Within PBE, a sheet of NbS2 (remark: without LO-TO splitting) is found to have a maximum zone-center phonon frequency (no LO-TO splitting) of 379 cm-1.

Within PET-OMat-S+D3(BJ) (machine-learned potential), 3C-aluminum nitride is found to have a G_H of 126.8 GPa, an isotropic Young's modulus in the Voigt–Reuss–Hill (VRH) scheme of 313.7 GPa, an elastic stiffness coefficient c11 of 297.2 GPa, an elastic stiffness coefficient c12 of 149.1 GPa, an elastic stiffness coefficient c44 of 181.9 GPa and a Poisson's ratio (Voigt–Reuss–Hill average) of 0.237. In experiments on AlN (P63mc), the shear modulus is 128 GPa (isotropic average), the Young's modulus is 310 GPa (ceramic, 99.8% pure) and the Poisson's ratio is 0.24 (ceramic).

GaInN₂ (C2/m, #12) was studied in PBE, where its density equals 7.484 g/cm3, its average nearest-neighbor distance equals 2.100 Å, its unit cell dimension a equals 16.72 Å, its unit-cell parameter b equals 3.196 Å, its c lattice constant equals 5.592 Å and its conventional unit-cell parameter β equals 108.7 degrees.

Within PBEsol, SnSi2Ge3 (C222) is found to have a formation energy of 0.1 eV/atom.

Within PBEsol, TiNbMo₂ (Imm2, #44) is found to have an average volume per atom of 16 Å³ per atom.

rock-salt CaO (Fm-3m) (+3% biaxial strain in the (001) plane) was studied in r2SCAN+D3(BJ)-ATM, where its strain energy equals 18.38 meV per atom and its mean biaxial stress (tension positive) equals 6.657 GPa.

Hf₃Ru₃As₂P (P-6, #174) (+3% biaxial strain in the (11-20) plane) was studied in PBEsol, where its c lattice constant equals 3.979 Å, its density equals 11.73 g/cm3, its average nearest-neighbor distance equals 2.537 Å, its minimum distance from Hf to its nearest neighbors equals 2.716 Å, its first-shell Hf bond distance (max.) equals 3.553 Å and its strain component in the direction normal to (11-20) equals -2.417 %.

TaGe (P6₃/mmc, #194) (at 4 GPa, started as wurtzite) was studied in vdW-DF-cx, where its D(E) averaged from about 0.2 eV below to about 0.2 eV above E_F equals 0.774 states/eV per atom, its mean carrier speed at the Fermi energy equals 4.230 10⁵ m/s and its relative enthalpy ΔH (vs. zincblende) equals -736.6 meV per atom.

fcc rhenium was studied in PET-MAD-S 1.6 (machine-learned potential), where its G_H equals 192.3 GPa, its isotropic Young's modulus in the Voigt–Reuss–Hill (VRH) scheme equals 474.2 GPa, its elastic stiffness coefficient c11 equals 517.7 GPa, its elastic stiffness coefficient c12 equals 185.3 GPa, its elastic stiffness coefficient c44 equals 212.0 GPa and its Poisson's ratio (Voigt–Reuss–Hill average) equals 0.233. As measured, Re (P63/mmc) has a Young's modulus of 469 GPa (297 K) and a Poisson's ratio of 0.296 (polycrystal, 293 K). As measured, Re (hcp, P63/mmc) has a shear modulus of 179 GPa (298 K).

Within PET-MAD-S 1.6 (machine-learned potential), SnSiC2 (P3m1) is found to have a compression modulus of 174 GPa.

wurtzite CdS (P63mc) was studied in PBEsol, where its average volume per atom equals 25 Å³ per atom. Measurements on it find a volume of 25.12 Å³/atom (diffraction).

Within LDA, Ga₃PAs₂ (I-4m2, #119) is found to have a reciprocal of the direction-averaged inverse hole effective mass of 0.115 mₑ.

Within PBEsol, heazlewoodite-type trinickel diselenide (-1.5% biaxial strain in the (0001) plane) is found to have a unit cell dimension a of 5.853 Å, a c lattice constant of 7.204 Å, a density of 7.785 g/cm3, an average nearest-neighbor distance of 2.308 Å, a minimum distance from Se to its nearest neighbors of 2.308 Å and a first-shell Se bond distance (max.) of 2.365 Å. In experiments on unstrained Ni3Se2 (rhombohedral, R32), the density is 7.287 g/cm³ (X-ray density). In experiments on unstrained Ni3Se2 (α, heazlewoodite type, R32), a = 6.029 Å (X-ray diffraction).

Within MACE-MPA-0 (machine-learned potential), KS3I (R3m) (remark: without LO-TO splitting) is found to have a maximum zone-center phonon frequency (no LO-TO splitting) of 333 cm-1.

Within PBE, KAsO₂ (potassium arsenite) (R-3m, #166) is found to have an average volume per atom of 15 Å³ per atom. When KAsO2 (Pbcm) is measured, the volume is 18.03 Å³/atom (diffraction).

Li₈VO₆ (R-3, #148) (+1.5% biaxial strain in the (0001) plane) was studied in PBEsol, where its strain component in the direction normal to (0001) equals -0.979 %.